Calculated properties

ZnAl3ZrN5 (space group R3m) by r2SCAN+rVV10 => calculated Kane energy parameter of the lowest vertical band-to-band transition 0.00 eV
Ba2CaWO6 (barium calcium tungstate) (space group I4/m) by DFT-r2SCAN (remark: without LO-TO splitting) => ω_max(Γ) 829 cm-1; vs lab value: highest zone-centre phonon = 834 cm⁻¹ (powder, Raman)
KCu2S2 (space group I4/mmm) by r2SCAN, from the optical spectrum => conduction-electron plasma energy 2.55 eV
tetragonal YC2 (space group I4/mmm) by DFT-r2SCAN => ρ 4.49 g/cm^3, E_hull (compound itself excluded from the hull) 56 meV/atom, crystal binding energy relative to isolated atoms 6.81 eV atom⁻¹, DOS at E_F 0.25 per eV per atom; vs lab value: density = 4.528 g/cm³ (CaC2 type), cohesive energy = 6.81 eV per atom (tetragonal, atomization energy from thermochemical data at 298 K)
NiAs-type PtSb by r2SCAN+rVV10 => total solar absorptance of a smooth, flat surface 29 %, −ε_1/ε_2 at 633 nm 0.79, power reflection coefficient at 633 nm 70 %, visible light transmittance of a film 10 nm thick 24 %, difference in %R between polarizations (λ = 633 nm) 12 points, average interband ε_2 from 800 to 2500 nm 41.9
NbBeB (space group I41md) by DFT-r2SCAN => volume per atom 10 Å³/atom
PtGaAl (space group F-43m), wavelength: 800, thickness: 10 by PBE, for the best-conducting or the mean polarisation => lowest plasmon excitation energy (polarization-averaged or polarized along the best-conducting direction) 15.44 eV
LaInSn2 (space group P4/mmm) by DFT-r2SCAN => r2SCAN electron-phonon resistivity at 300 K in the lowest-resistivity direction 19.07 uOhm cm, r2SCAN electrical resistivity anisotropy ratio (max/min) 1.1, phonon-limited resistivity at 77 K from the Ziman formula (r2SCAN) 4.30 uOhm cm, temperature coefficient of the phonon-limited resistivity at 300 K in r2SCAN 0.341 % per K, Drude relaxation time at 300 K (r2SCAN) 6.7 fs, intraband plasma energy at the r2SCAN level 6.10 eV
Bi2In2Te3Se2 (space group R-3m) by r2SCAN+rVV10 => calculated band gap E_g 0.4 eV
SnGeTe2 (space group R3m) by r2SCAN+rVV10 => ρ 6.27 g/cm^3, E_hull (compound itself excluded from the hull) 28 meV/atom, crystal binding energy relative to isolated atoms 3.28 eV atom⁻¹
rhombohedral cadmium metastannate by r2SCAN+rVV10 => calculated Kane energy parameter of the lowest vertical band-to-band transition 0.00 eV, calculated blueshift of the optical absorption onset from the electronic band gap 0.55 eV
Ti2O3F2 (space group Cmmm) by DFT-r2SCAN => formation energy -3.4 eV atom⁻¹
Ba2ThMn2As4 (space group C2/m) by DFT-r2SCAN => m_e* 0.42 mₑ
NbTeI (space group R3m) by r2SCAN+rVV10 => ρ 6.90 g/cm^3, E_hull (compound itself excluded from the hull) 54 meV/atom, crystal binding energy relative to isolated atoms 4.14 eV atom⁻¹
Ag2GeS3 (space group Cmc21) by DFT-HSE06 => volume per atom 23 Å³/atom; vs lab value: volume = 22.06 Å³/atom (diffraction)
ScPdGa (space group Pnma) by r2SCAN, for the best-conducting or the mean polarisation (remark: above a zero of ε1 at 7.02 eV that is too damped to count) => lowest plasmon excitation energy (polarization-averaged or polarized along the best-conducting direction) 13.26 eV
SnGeO3 (space group R-3) by DFT-HSE06 => calculated smallest valence-to-conduction band separation at the same k-point 4.04 eV
LaAcBr4F2 (space group P-6m2) by r2SCAN+rVV10 => volume per atom 28 Å³/atom
KNaAu (space group Fmmm) by phonons alone in r2SCAN, at 300 K => electron MFP at 300 K from r²SCAN 17.5 nm
TlCaBr3 (thallium calcium bromide) (space group Cmcm) by DFT-r2SCAN => formation energy -1.8 eV atom⁻¹
kesterite copper cadmium germanium sulfide by Pollmann-Büttner model on r2SCAN, with the ions' screening => direct exciton binding energy including phonon screening 0.0120 eV, direct exciton radius including ionic screening 53.3 Å
Na3Be4As4 (space group P-6m2) by DFT-PBE => net magnetic moment μ 0.0 μB/atom
LiBeAs (space group P4/nmm) by DFT-r2SCAN => compression modulus 57 GPa
Ca2ScVO6 (space group R3) by DFT-r2SCAN => maximum thickness-extensional electromechanical coupling k_t² 25.5 %, maximum longitudinal piezoelectric coefficient d_33 33.6 pC/N, maximum longitudinal piezoelectric stress coefficient 4.76 C/m², max. clamped-film piezoelectric constant e31,f 3.53 C/m², maximum longitudinal piezoelectric voltage coefficient 63.4 mV m/N, (e31,f²/ε)_max 25.3 GPa